First-principles data

Au3P2 (Cmcm), no spin | r²SCAN+rVV10 | volume: 19.6 Å³ per atom
Mn3CuLa4P3O4Te (Pmm2) | r2SCAN | volume: 18.9 Å³ per atom
Cr3LaAs3 (Pnma) | r²SCAN+rVV10 | volume: 20.8 Å³ per atom
CrAlCoBSe6 (C2/m) | r²SCAN+rVV10 | volume: 19.2 Å³ per atom
V2MgCuO6 (Amm2) | r²SCAN+U | volume: 13.8 Å³ per atom
Sc2CuTeO6 (Cm) | r²SCAN+rVV10 | volume: 11.9 Å³ per atom
Cd3Pr2Sb4 (C2/c) | r²SCAN+rVV10 | volume: 26.8 Å³ per atom
Li2BaSiO4 (P63cm) | HSE06 | volume: 12.6 Å³ per atom [experiment: volume 12.55 Å³/atom (298 K, diffraction)]
Sr2Ge3O8 (C2/m) | r2SCAN | volume: 12.6 Å³ per atom
PtBeSe3 (P3m1) | r²SCAN+rVV10 | volume: 19.6 Å³ per atom
Al3NiSiN5 (Pmna) | r2SCAN | volume: 10.1 Å³ per atom
Fe12V2Ta3Sc (I-4m2) | r2SCAN | volume: 13.2 Å³ per atom
Au3YS3 (R-3) | r²SCAN+rVV10 | volume: 23.8 Å³ per atom
Al4Cr4V3Nb (P-3m1) | r2SCAN | volume: 14.6 Å³ per atom
In5AsP4 (I-4) | r²SCAN+rVV10 | volume: 26.0 Å³ per atom
Bi2FeW (C2/m) | r²SCAN+rVV10 | volume: 22.7 Å³ per atom
Rh3GaFeCu3O9 (P3m1) | r²SCAN+U+rVV10 | volume: 11.3 Å³ per atom
Zr3Se5 (P-1) | r²SCAN+rVV10 | volume: 24.1 Å³ per atom
NbVO4F2 (P-1) | r²SCAN+rVV10 | volume: 12.2 Å³ per atom
Fe22Ni7O40 (P-1) | r²SCAN+U | volume: 10.6 Å³ per atom
Cu4SrO3 (Pmmm) | r2SCAN | volume: 12.7 Å³ per atom
NbCu3Te4 (P-42m) | r²SCAN+rVV10 | volume: 26.3 Å³ per atom
InRbGeCl6 (F-43m) | r2SCAN | volume: 26.9 Å³ per atom
AlFe2O4 (Imma) | r²SCAN+U | volume: 10.2 Å³ per atom
Nb2Pd3Ni3Li4O16 (P1) | r²SCAN+U | volume: 10.5 Å³ per atom
Tc2PrSrO5N (C2) | r2SCAN | volume: 12.4 Å³ per atom
Cr8Th3LaSi8 (P4/mmm) | r2SCAN | volume: 18.1 Å³ per atom
Fe2TiO5 (iron(III) titanate) (Cc) | HSE06 | volume: 10.3 Å³ per atom [experiment: Fe2TiO5 (C2/c): volume 10.43 Å³/atom (diffraction)]
corundum-type dititanium trioxide | r2SCAN | volume: 10.3 Å³ per atom [experiment: volume 10.53 Å³/atom (diffraction)]
BeFeMn2 (Imm2) | r2SCAN | volume: 11.7 Å³ per atom
Sn2TeO6 (P2_1/c), no spin | r²SCAN+rVV10 | volume: 13.0 Å³ per atom
GaAl2BN4 (P21) | r2SCAN | volume: 10.0 Å³ per atom